Relaxed structures from a DFT study of As on Bi's site in Bi2Se3 (R-3m)

They can include metastable forms and reference structures, such as a clean host or a free molecule. Learned potentials proposed many of the starting structures, and made any amorphous part.

A periodic cell (AsBi19Se30), relaxed in r2SCAN+rVV10 with forces of up to 0.24 eV/Å left:
50
Lattice="-10.3616 3.5894 0 -4.1447 -4.7858 -9.76 -6.217 -5.9823 9.76" pbc="T T T"
Se -4.161 -4.789 -9.731
Bi -12.411 -2.379 -7.792
Bi -8.283 -2.428 -7.804
Se -14.507 -3.58 -6.277
Se -10.347 -3.62 -6.266
Se -6.222 -3.622 -6.27
Se -12.399 0.045 -6.265
Se -16.588 -4.793 -3.469
Se -12.442 -4.796 -3.476
Se -8.291 -4.82 -3.485
Se -14.515 -1.211 -3.485
Se -10.374 -1.203 -3.477
Se -6.225 -1.197 -3.486
Bi -18.655 -5.985 -1.925
Bi -14.51 -5.952 -1.89
Bi -10.368 -5.987 -1.921
Bi -6.221 -5.987 -1.911
Bi -12.441 -2.382 -1.937
Bi -8.278 -2.408 -1.916
Bi -4.155 -2.392 -1.931
Bi -10.397 1.184 -1.902
Se -16.584 -7.165 0.022
Se -12.436 -7.162 0.026
Se -8.296 -7.186 0.012
Se -14.502 -3.581 0.006
Se -10.347 -3.591 0.015
Se -6.207 -3.584 -0.014
Se -12.45 -0.001 -0.01
Se -8.302 -0.013 0.037
Se -4.153 -0.012 0.009
Bi -16.524 -4.764 1.894
Bi -12.469 -4.775 1.903
Bi -8.265 -4.755 1.897
Bi -6.233 -1.26 1.902
Bi -10.413 -1.163 1.894
Bi -2.065 -1.248 1.886
Bi -10.353 -8.366 1.971
As -14.51 -1.201 2.015
Se -5.981 -5.84 3.381
Se -4.148 -2.652 3.38
Se -12.674 -2.252 3.382
Se -14.497 -5.98 3.482
Se -10.347 -5.936 3.478
Se -8.328 -2.382 3.466
Se -8.281 -7.167 6.269
Se -14.511 -3.6 6.293
Se -10.392 -3.588 6.276
Se -6.237 -3.598 6.289
Bi -12.442 -4.776 7.822
Bi -8.313 -4.782 7.833

A periodic cell (AsBi19Se30, charge +2), relaxed in r2SCAN+rVV10 with forces of up to 0.14 eV/Å left:
50
Lattice="-10.3616 3.5894 0 -4.1447 -4.7858 -9.76 -6.217 -5.9823 9.76" pbc="T T T"
Bi -8.27 -2.483 -7.804
Bi -12.373 -2.314 -7.741
Se -6.197 -3.614 -6.253
Se -10.332 -3.613 -6.241
Se -14.475 -3.538 -6.245
Se -12.374 0.08 -6.24
Se -16.595 -4.791 -3.484
Se -12.446 -4.801 -3.484
Se -8.296 -4.821 -3.513
Se -14.494 -1.216 -3.513
Se -10.361 -1.211 -3.48
Se -6.23 -1.183 -3.505
Bi -12.484 -2.376 -1.992
Bi -8.288 -2.423 -1.992
Bi -4.151 -2.373 -1.965
Bi -18.654 -5.967 -1.904
Bi -10.364 -6.014 -1.939
Bi -6.232 -5.999 -1.93
Bi -14.514 -5.927 -1.91
Bi -10.428 1.193 -1.903
Se -10.371 -10.75 0.012
Se -8.28 -7.171 0.012
Se -12.428 -7.149 0.03
Se -14.504 -3.553 -0.021
Se -6.176 -3.573 -0.006
Se -12.473 -0.005 0.003
Se -4.131 -0.042 0.002
Se -16.584 -7.146 0.054
Se -10.275 -3.633 0.107
Se -8.405 -0.041 0.133
As -14.519 -0.954 1.665
Bi -12.569 -4.856 1.891
Bi -16.495 -4.821 1.866
Bi -8.438 -4.693 1.854
Bi -6.189 -1.224 1.916
Bi -2.02 -1.189 1.887
Bi -10.271 -1.029 1.899
Bi -10.341 -8.363 1.965
Se -4.128 -2.608 3.299
Se -14.52 -6.07 3.475
Se -10.403 -5.913 3.461
Se -15.701 -2.361 3.514
Se -13.334 -2.392 3.509
Se -8.319 -2.35 3.457
Se -8.252 -7.145 6.237
Se -10.425 -3.586 6.266
Se -6.227 -3.61 6.267
Se -14.512 -3.661 6.4
Bi -12.374 -4.781 7.818
Bi -8.282 -4.785 7.826

A periodic cell (AsBi37Se57), relaxed in r2SCAN+rVV10 with forces of up to 0.11 eV/Å left:
95
Lattice="-4.1447 9.5717 -9.76 -14.5063 3.5894 0 -4.1447 11.9646 9.76" pbc="T T T"
Bi -8.299 11.935 -7.847
Bi -16.584 11.958 -7.839
Bi -12.447 11.965 -7.835
Se -4.142 7.167 -6.299
Se -14.507 10.758 -6.295
Se -10.366 10.759 -6.297
Se -6.215 10.761 -6.301
Se -8.29 14.349 -6.322
Se -16.575 14.358 -6.293
Se -12.409 14.38 -6.319
Se -10.364 5.977 -3.48
Se -6.215 5.982 -3.484
Se -16.574 9.565 -3.488
Se -12.425 9.571 -3.49
Se -8.29 9.571 -3.484
Se -4.131 9.573 -3.489
Se -14.498 13.157 -3.486
Se -10.364 13.171 -3.482
Se -6.219 13.165 -3.485
Se -16.575 16.757 -3.486
Se -12.405 16.766 -3.499
Se -8.29 16.752 -3.468
Bi -12.419 11.973 -1.955
Bi -10.363 15.56 -1.955
Bi -12.425 4.791 -1.916
Bi -8.28 4.789 -1.94
Bi -4.135 4.821 -1.914
Bi -14.491 8.374 -1.946
Bi -10.349 8.373 -1.94
Bi -6.2 8.382 -1.942
Bi -16.565 11.956 -1.943
Bi -8.253 11.951 -1.912
Bi -14.524 15.544 -1.922
Bi -18.647 15.559 -1.944
Bi -6.211 15.558 -1.933
Bi -12.413 19.134 -1.941
Bi -16.578 19.156 -1.948
Bi -8.277 19.151 -1.909
Se -16.563 14.36 -0.054
Se -0.002 0.005 0.005
Se -10.358 3.588 -0.004
Se -6.214 3.608 0.005
Se -2.071 3.61 0.005
Se -12.438 7.178 -0.012
Se -8.281 7.179 -0.018
Se -4.147 7.176 -0.035
Se -14.504 10.75 -0.021
Se -10.341 10.755 0.004
Se -6.218 10.762 -0.039
Se -12.452 14.342 0
Se -8.281 14.337 0.01
Se -18.654 17.939 -0.017
Se -14.531 17.936 -0.005
Se -10.359 17.936 0.002
Se -20.73 21.532 -0.002
Se -16.578 21.537 -0.003
Se -12.443 21.526 0.002
Bi -14.509 5.991 1.926
Bi -10.36 5.985 1.924
Bi -6.179 5.984 1.863
Bi -16.633 9.578 1.857
Bi -12.452 9.561 1.931
Bi -8.27 9.593 1.864
Bi -10.4 13.146 1.928
Bi -6.24 13.093 1.857
Bi -14.553 13.177 1.851
Bi -16.584 16.687 1.852
Bi -12.434 16.745 1.916
Bi -8.285 16.725 1.927
Bi -18.659 20.313 1.925
Bi -14.534 20.322 1.922
Bi -10.366 20.326 1.915
As -4.174 9.548 2.046
Se -16.813 12.092 3.35
Se -10.331 8.382 3.447
Se -6.001 8.494 3.382
Se -8.296 11.956 3.443
Se -18.656 15.271 3.351
Se -14.519 15.536 3.432
Se -6.209 15.498 3.444
Se -16.594 19.091 3.444
Se -14.538 8.399 3.453
Se -12.478 11.961 3.45
Se -10.37 15.544 3.467
Se -12.442 19.131 3.461
Se -14.524 10.784 6.277
Se -10.351 10.771 6.282
Se -6.216 10.778 6.295
Se -8.289 14.348 6.288
Se -16.58 14.359 6.302
Se -12.431 14.353 6.287
Se -18.657 17.922 6.283
Bi -14.496 13.172 7.845
Bi -10.34 13.16 7.827
Bi -6.224 13.164 7.831

A periodic cell (AsBi37Se57), relaxed in r2SCAN+rVV10:
95
Lattice="-4.1447 9.5717 -9.76 -14.5063 3.5894 0 -4.1447 11.9646 9.76" pbc="T T T"
Se -4.145 9.572 -9.753
Bi -8.29 11.945 -7.835
Bi -16.575 11.963 -7.831
Bi -12.436 11.97 -7.829
Se -4.141 7.171 -6.278
Se -14.502 10.757 -6.279
Se -10.365 10.76 -6.278
Se -6.213 10.767 -6.278
Se -16.569 14.364 -6.28
Se -12.405 14.388 -6.302
Se -8.29 14.36 -6.307
Se -10.368 5.971 -3.496
Se -6.219 5.977 -3.502
Se -16.575 9.563 -3.505
Se -12.429 9.562 -3.508
Se -8.289 9.565 -3.5
Se -4.139 9.567 -3.515
Se -14.5 13.154 -3.509
Se -10.368 13.168 -3.499
Se -6.219 13.164 -3.501
Se -8.291 16.747 -3.481
Se -16.58 16.757 -3.509
Se -12.398 16.769 -3.511
Bi -14.5 8.368 -1.952
Bi -6.209 8.374 -1.951
Bi -16.579 11.955 -1.953
Bi -12.43 11.967 -1.968
Bi -18.653 15.548 -1.956
Bi -10.37 15.553 -1.963
Bi -16.588 19.147 -1.951
Bi -12.436 4.783 -1.922
Bi -8.289 4.783 -1.945
Bi -4.144 4.815 -1.919
Bi -10.358 8.367 -1.946
Bi -8.26 11.944 -1.914
Bi -14.537 15.538 -1.931
Bi -6.218 15.549 -1.936
Bi -12.424 19.131 -1.94
Bi -8.282 19.142 -1.91
Se -16.561 14.362 -0.06
Se -10.358 3.587 -0.004
Se -6.214 3.606 0.006
Se -2.072 3.607 0.005
Se -12.438 7.179 -0.013
Se -8.281 7.18 -0.023
Se -4.14 7.17 -0.045
Se -14.505 10.754 -0.024
Se -10.344 10.757 0
Se -6.217 10.768 -0.046
Se -12.456 14.342 -0.003
Se -8.281 14.335 0.016
Se -18.652 17.936 -0.019
Se -14.532 17.931 -0.003
Se -10.362 17.94 0.004
Se -20.729 21.53 0
Se -16.58 21.533 0.001
Se -12.444 21.529 0.006
Bi -14.502 5.994 1.932
Bi -10.347 5.995 1.926
Bi -6.169 5.994 1.862
Bi -16.626 9.585 1.858
Bi -12.443 9.571 1.931
Bi -8.258 9.602 1.856
Bi -6.234 13.104 1.86
Bi -14.551 13.185 1.855
Bi -10.39 13.154 1.93
Bi -16.576 16.689 1.86
Bi -8.277 16.732 1.936
Bi -12.427 16.75 1.923
Bi -18.649 20.315 1.931
Bi -14.525 20.325 1.93
Bi -10.359 20.332 1.925
As -4.152 9.564 2.093
Se -6 8.5 3.389
Se -16.797 12.087 3.385
Se -18.652 15.295 3.388
Se -14.515 15.541 3.45
Se -14.534 8.404 3.464
Se -10.325 8.391 3.458
Se -12.484 11.969 3.463
Se -8.295 11.956 3.453
Se -10.369 15.546 3.485
Se -6.209 15.504 3.466
Se -16.594 19.089 3.464
Se -12.44 19.134 3.48
Se -14.529 10.779 6.26
Se -10.36 10.766 6.266
Se -6.22 10.767 6.283
Se -8.291 14.336 6.269
Se -16.58 14.353 6.287
Se -12.436 14.35 6.27
Se -18.657 17.915 6.261
Bi -14.504 13.165 7.841
Bi -10.352 13.153 7.819
Bi -6.231 13.156 7.821

A periodic cell (AsBi19Se30), relaxed in HSE06 with forces of up to 0.11 eV/Å left:
50
Lattice="-10.3616 3.5894 0 -4.1447 -4.7858 -9.76 -6.217 -5.9823 9.76" pbc="T T T"
Se -4.165 -4.795 -9.728
Bi -12.407 -2.379 -7.815
Bi -8.28 -2.433 -7.824
Se -14.501 -3.577 -6.325
Se -10.347 -3.615 -6.317
Se -6.219 -3.617 -6.318
Se -12.403 0.038 -6.314
Se -16.592 -4.789 -3.421
Se -12.442 -4.788 -3.432
Se -8.29 -4.814 -3.434
Se -14.517 -1.215 -3.439
Se -10.387 -1.204 -3.434
Se -6.226 -1.196 -3.443
Bi -18.656 -5.985 -1.909
Bi -10.37 -5.985 -1.907
Bi -6.227 -5.985 -1.891
Bi -14.51 -5.941 -1.869
Bi -12.442 -2.377 -1.92
Bi -8.277 -2.406 -1.893
Bi -4.166 -2.392 -1.908
Bi -10.404 1.179 -1.885
Se -16.584 -7.157 0.023
Se -12.437 -7.154 0.026
Se -8.294 -7.184 0.014
Se -14.505 -3.603 0.002
Se -10.341 -3.594 0.021
Se -6.225 -3.571 -0.024
Se -12.433 0.013 -0.018
Se -8.303 -0.022 0.043
Se -4.15 -0.018 0.011
Bi -10.349 -8.369 1.95
Bi -16.518 -4.77 1.874
Bi -12.471 -4.783 1.881
Bi -8.27 -4.75 1.877
Bi -6.236 -1.264 1.879
Bi -10.409 -1.155 1.87
Bi -2.055 -1.246 1.863
As -14.507 -1.201 2.033
Se -5.966 -5.832 3.344
Se -4.146 -2.667 3.338
Se -12.685 -2.244 3.344
Se -14.493 -5.983 3.435
Se -10.343 -5.939 3.427
Se -8.324 -2.379 3.416
Se -8.294 -7.173 6.322
Se -14.503 -3.598 6.338
Se -10.387 -3.601 6.327
Se -6.241 -3.6 6.333
Bi -12.44 -4.773 7.832
Bi -8.313 -4.787 7.847

A periodic cell (AsBi19Se30, charge +2), relaxed in HSE06 with forces of up to 0.17 eV/Å left:
50
Lattice="-10.3616 3.5894 0 -4.1447 -4.7858 -9.76 -6.217 -5.9823 9.76" pbc="T T T"
Bi -8.265 -2.486 -7.819
Bi -12.368 -2.314 -7.759
Se -10.331 -3.606 -6.287
Se -6.19 -3.609 -6.296
Se -14.462 -3.522 -6.279
Se -12.38 0.067 -6.283
Se -8.293 -4.809 -3.467
Se -14.488 -1.222 -3.47
Se -6.232 -1.185 -3.464
Se -16.6 -4.783 -3.439
Se -12.445 -4.79 -3.444
Se -10.363 -1.214 -3.439
Bi -12.489 -2.368 -1.976
Bi -8.282 -2.424 -1.973
Bi -18.656 -5.962 -1.893
Bi -10.362 -6.014 -1.929
Bi -6.237 -5.997 -1.908
Bi -14.515 -5.912 -1.898
Bi -4.158 -2.376 -1.933
Bi -10.429 1.196 -1.894
Se -10.376 -10.749 0.01
Se -8.278 -7.171 0.008
Se -12.425 -7.14 0.029
Se -14.51 -3.578 -0.023
Se -6.171 -3.571 -0.001
Se -12.474 0 0.012
Se -4.13 -0.044 0.004
Se -16.583 -7.134 0.051
Se -10.269 -3.635 0.109
Se -8.412 -0.048 0.136
As -14.515 -0.957 1.686
Bi -16.493 -4.844 1.838
Bi -8.463 -4.678 1.83
Bi -10.335 -8.362 1.946
Bi -12.571 -4.879 1.862
Bi -6.187 -1.226 1.892
Bi -2.01 -1.185 1.863
Bi -10.247 -1.009 1.886
Se -4.129 -2.616 3.256
Se -14.516 -6.066 3.431
Se -10.405 -5.918 3.416
Se -8.308 -2.341 3.415
Se -15.691 -2.369 3.49
Se -13.35 -2.403 3.482
Se -8.264 -7.153 6.288
Se -10.429 -3.605 6.318
Se -6.236 -3.611 6.311
Se -14.512 -3.648 6.413
Bi -12.38 -4.779 7.816
Bi -8.285 -4.798 7.835

A periodic cell (AsBi19Se30), relaxed in DD-RSH-CAM with forces of up to 0.13 eV/Å left:
50
Lattice="-10.3616 3.5894 0 -4.1447 -4.7858 -9.76 -6.217 -5.9823 9.76" pbc="T T T"
Se -4.164 -4.792 -9.73
Bi -12.411 -2.383 -7.811
Bi -8.279 -2.428 -7.818
Se -14.503 -3.578 -6.314
Se -10.347 -3.616 -6.31
Se -6.22 -3.618 -6.306
Se -12.4 0.041 -6.305
Se -14.515 -1.215 -3.453
Se -6.227 -1.198 -3.455
Se -16.591 -4.79 -3.426
Se -12.445 -4.792 -3.444
Se -8.292 -4.815 -3.439
Se -10.379 -1.206 -3.439
Bi -18.659 -5.986 -1.914
Bi -10.373 -5.985 -1.911
Bi -6.222 -5.982 -1.896
Bi -14.51 -5.943 -1.874
Bi -12.444 -2.38 -1.924
Bi -8.275 -2.403 -1.898
Bi -4.168 -2.396 -1.916
Bi -10.397 1.183 -1.887
Se -16.585 -7.163 0.022
Se -12.436 -7.159 0.025
Se -8.294 -7.185 0.013
Se -14.504 -3.586 0.007
Se -10.343 -3.593 0.017
Se -6.213 -3.579 -0.017
Se -12.445 0.005 -0.014
Se -8.301 -0.019 0.04
Se -4.151 -0.014 0.007
Bi -16.519 -4.768 1.881
Bi -12.469 -4.781 1.887
Bi -8.263 -4.751 1.883
Bi -6.234 -1.263 1.885
Bi -10.407 -1.16 1.878
Bi -2.058 -1.246 1.872
Bi -10.352 -8.37 1.955
As -14.508 -1.201 2.019
Se -5.972 -5.837 3.349
Se -4.146 -2.657 3.341
Se -12.679 -2.248 3.345
Se -14.493 -5.98 3.448
Se -10.341 -5.936 3.434
Se -8.322 -2.379 3.427
Se -8.293 -7.174 6.318
Se -14.511 -3.602 6.328
Se -10.39 -3.595 6.322
Se -6.24 -3.599 6.323
Bi -12.447 -4.776 7.831
Bi -8.309 -4.782 7.844

A periodic cell (AsBi19Se30, charge +2), relaxed in DD-RSH-CAM with forces of up to 0.13 eV/Å left:
50
Lattice="-10.3616 3.5894 0 -4.1447 -4.7858 -9.76 -6.217 -5.9823 9.76" pbc="T T T"
Bi -8.265 -2.482 -7.813
Bi -12.371 -2.317 -7.753
Se -10.331 -3.605 -6.269
Se -6.191 -3.609 -6.278
Se -14.465 -3.528 -6.264
Se -12.378 0.07 -6.267
Se -16.599 -4.784 -3.454
Se -12.448 -4.793 -3.461
Se -8.294 -4.811 -3.483
Se -14.487 -1.222 -3.486
Se -10.361 -1.215 -3.454
Se -6.233 -1.187 -3.482
Bi -12.486 -2.372 -1.982
Bi -8.283 -2.424 -1.978
Bi -18.656 -5.964 -1.897
Bi -10.363 -6.014 -1.934
Bi -6.235 -5.996 -1.916
Bi -14.516 -5.915 -1.901
Bi -4.158 -2.375 -1.944
Bi -10.429 1.195 -1.896
Se -10.375 -10.749 0.009
Se -8.28 -7.171 0.007
Se -12.425 -7.141 0.029
Se -14.508 -3.569 -0.021
Se -6.17 -3.571 -0.001
Se -12.477 -0.003 0.012
Se -4.129 -0.043 0.004
Se -16.584 -7.138 0.053
Se -10.267 -3.635 0.108
Se -8.413 -0.048 0.137
As -14.515 -0.957 1.681
Bi -16.494 -4.836 1.847
Bi -8.45 -4.684 1.839
Bi -12.565 -4.869 1.87
Bi -6.189 -1.223 1.899
Bi -2.012 -1.186 1.871
Bi -10.257 -1.02 1.893
Bi -10.336 -8.362 1.953
Se -4.129 -2.617 3.265
Se -14.514 -6.062 3.446
Se -10.402 -5.915 3.43
Se -8.31 -2.344 3.43
Se -15.693 -2.364 3.5
Se -13.351 -2.398 3.492
Se -8.261 -7.154 6.272
Se -10.431 -3.601 6.303
Se -6.235 -3.613 6.295
Se -14.512 -3.653 6.403
Bi -12.382 -4.781 7.815
Bi -8.285 -4.795 7.83
